Computed values

Within DFT-r2SCAN, tetragonal CaY$_2$O$_2$(101) in I4/mmm (film thickness 11.3 Å) is found to have a ⟨d$_{NN}$⟩ of 2.472 Å, a slab thickness d between the centres of the outermost atoms of 9.772 Å and a separation of the closest pair of atoms of 2.136 Å. Within PBEsol+SOC, a neutral Al vacancy (site 1 of 3) in InGa4Al3N8 in P3m1 (48-atom cell) (remark: doubtful: the moment doesn't fit the electron count, so bands are partly filled on this k-mesh) is found to have a net magnetic moment of the simulation cell (spin only) of 2.891 μ_B, a largest local spin magnetic moment μ$_{spin}$ of 0.441 μ_B and a maximum absolute local orbital moment of 0.002 μ_B. Substitutional Ge on the Ga site (site 2 of 3) in orthorhombic Ca$_2$Au$_3$Ga$_4$Al in C222 (1/12 substitution) was studied in r2SCAN+SOC, where its N(E) within ~0.4 eV of E$_F$ equals 0.375 states/eV per atom. monoclinic GeSiC$_3$ in Cm was studied in DFT-HSE06, where its N(E) within ~0.4 eV of E$_F$ equals 0.103 states/eV per atom. Within DFT-PBEsol, trigonal Sc$_2$CuGa$_3$(11-20) in P3m1 (film thickness 6.3 Å) is found to have a surface energy γ of 1.59 J/m^2. Within DFT-PBEsol, trigonal La$_6$Ag$_2$Zn in P-3m1 is found to have an elastic constant C$_{33}$ of 72.13 GPa, an elastic constant C$_{44}$ of 12.18 GPa, a ν$_{VRH}$ of 0.355, an isotropic aggregate V$_P$ of 2.916 km/s, a shear sound speed (polycrystalline) of 1.384 km/s and a Debye temperature Θ$_D$ from the average sound velocity of 151.4 K. tetragonal MoRh$_4$ in I4/mmm was studied in PET-OMat-S (machine-learned potential), where its average volume per atom equals 14.4 Å3/atom. A (10-10) film of Mg5Cu (about 9 Å thick ({11-20} on the underlying hexagonal axes), with In for the outermost Mg) was studied in DFT-HSE06, where its computed E$_{gap}$ equals 0.00 eV. Substitutional In on the Sc site in scheelite scandium vanadate (1/4 substitution) was studied in evGW0@r2SCAN, where its computed largest energy gap near the Fermi level equals 4.434 eV and its computed HOMO-LUMO gap equals 4.434 eV. Experimentally, undoped ScVO4 (I41/amd) has an optical gap of 3.49 eV (77 K, lowest band of the luminescence excitation spectrum). Within PET-OMat-S (machine-learned potential), orthorhombic HfSiC$_2$(010) in Pmc2$_1$ (film thickness 6.2 Å) is found to have a surface energy γ of 1.83 J/m^2. Within DFT-HSE06, substitutional Se on the O site (6-fold site) in tetragonal KNaGdTaO$_5$ in P4/nmm (1/20 substitution) is found to have a computed largest energy gap near the Fermi level of 4.750 eV, a computed HOMO-LUMO gap of 4.750 eV, a net magnetic moment of the simulation cell (spin only) of 28 μ_B and a largest local spin magnetic moment μ$_{spin}$ of 6.952 μ_B. Within DFT-PBEsol, tetragonal Pt$_3$Ni(100) in I4/mmm (film thickness 5.7 Å) is found to have a ⟨d$_{NN}$⟩ of 2.629 Å, a slab thickness d between the centres of the outermost atoms of 3.731 Å and a separation of the closest pair of atoms of 2.592 Å.